Rh₇Ni₆ (R-3m) | DFT (r2SCAN) | ρ: 9.93 g/cm3 | energy above the convex hull of competing phases: 395 meV/atom | E_coh: 4.68 eV per atom | N(E_F): 1.18 per eV per atom
Cd₄Pt₄K₃ (I-43m) | DFT (r2SCAN) | G: 12 GPa | tensile modulus: 33 GPa
TaCuO₃ (C2/m) | perturbation theory (r²SCAN+U) | optical dielectric constant (AMSET input): 4.6
CuY₂Se (Cmcm) | r²SCAN+rVV10 | G: 37 GPa | tensile modulus: 96 GPa
AgCuHgSiTe4 (I-4) | DFT (r2SCAN) | calculated electronic band gap: 0.58 eV
SnAg₂TeSe₂ (Cmc2₁) | HSE06+D3 | calculated electronic band gap: 0.86 eV
Ba3P4 (Fdd2) | hybrid DFT (HSE06) | calculated minimum vertical gap between the valence and conduction bands: 1.11 eV
SnHgLi₂Se₄ (I-42m) | r²SCAN+rVV10 | G: 14 GPa | tensile modulus: 37 GPa
LiSiBO₄ (I-4) | hybrid DFT (HSE06) (remark: without LO-TO splitting) | highest-frequency Γ mode without LO–TO splitting: 1014 cm-1
MgCaGeO₄ (Pnma) | hybrid DFT (HSE06) | calculated electronic band gap: 5.53 eV
InSnBi (I41md) | r²SCAN+rVV10 | product of bulk resistivity and electron mean free path: 102.4 10⁻¹⁶ Ω m² | product of bulk resistivity and mean free path along the most favourable axis: 99.5 10⁻¹⁶ Ω m² | resistivity × electron MFP, worst axis: 108.8 10⁻¹⁶ Ω m² | signed spin polarisation of the current (majority +, minority −): 0.00 %
Y₅Sb₄S (R-3m) | DFT (r2SCAN) | magnetization M: 0.00 μB per atom
Ga₃Mg₅Rb₂ (I4/mmm) | DFT (r2SCAN) | G: 10 GPa | tensile modulus: 25 GPa
Sc₃LaSe₆ (P2₁/m) | AMSET without the carriers' screening of phonons (r²SCAN's bands fitted to HSE06's, with spin-orbit coupling) | μ_n at 600 K from AMSET: 11 cm²/Vs | (S²σ)_max (n-type, T = 600 K, AMSET): 3.7 μW/(cm K²) | Seebeck coefficient calculated with AMSET at 600 K and an electron concentration of 10¹⁹ cm⁻³: -338 μV K⁻¹ | maximum figure of merit zT under electron doping at 600 K using an assumed lattice thermal conductivity: 0.19 | μ_e (AMSET, 600 K, second-best axis): 8 cm²/Vs | 1/τ_POP (electrons, pure crystal, 600 K): 211.8 per ps
Nb₂ThCaO₈ (C2) | Boltzmann equation in r²SCAN | Wigner coherence term as a fraction of the total lattice thermal conductivity at 300 K (r2SCAN, Boltzmann transport): 14.71 % | ratio of κ_L in the most conductive direction to that in the least conductive at 300 K (Boltzmann transport, r²SCAN): 1.51 | lattice thermal conductivity along the least conductive direction at 300 K (BTE, r2SCAN): 2.31 W/(m·K) | r2SCAN Boltzmann-equation mean phonon linewidth relative to frequency at 300 K: 2.96 % | Tr(κ_L)/3 (r2SCAN, T = 300 K): 2.87 W/(m·K)
Al₂Zn₉La (I4₁/amd) | DFT (LDA) | E_form: -0.22 eV per atom
beta-USi₂ | DFT (r2SCAN) | G: 63 GPa | tensile modulus: 156 GPa
La₂O (P4/mmm) | r²SCAN+rVV10 | cell volume per atom: 22.7 Å^3/atom
SrNb2O6 (Pnma) | hybrid DFT (HSE06) | calculated minimum vertical gap between the valence and conduction bands: 4.48 eV | calculated SOC-corrected band gap: 4.48 eV | ρ: 5.19 g/cm3 | energy above the convex hull of competing phases: -31 meV/atom [experiment: SrNb2O6 (P21/c): band gap 4.18 eV (powder, UV-vis diffuse reflectance absorption edge); SrNb2O6 (monoclinic, P21/c): density 5.11 g/cm³ (298 K)]
TlTaO4 (P2/c) | r²SCANh, of the electrons alone, at long wavelengths | optical birefringence: 0.124 | index of refraction: 2.245
Zr₄MgN₅ (R-3m) | r²SCAN, for the best-conducting or the mean polarisation | lowest plasmon energy (best-conducting or mean polarization): 2.45 eV
TiZr₂C₃ (P-3m1) | DFT (r2SCAN) | electron-phonon resistivity at 300 K along the direction of highest conductivity: 16.32 micro-ohm cm
AgCaF₄ (I4/mcm) | Boltzmann equation in r²SCAN | Wigner coherence term as a fraction of the total lattice thermal conductivity at 300 K (r2SCAN, Boltzmann transport): 10.00 % | r2SCAN Boltzmann-equation mean phonon linewidth relative to frequency at 300 K: 3.00 %
HgCu₂SiS₄ (Pmn2₁) | strained cells' stresses (r²SCAN+rVV10) | longitudinal elastic modulus (AMSET input): 123 GPa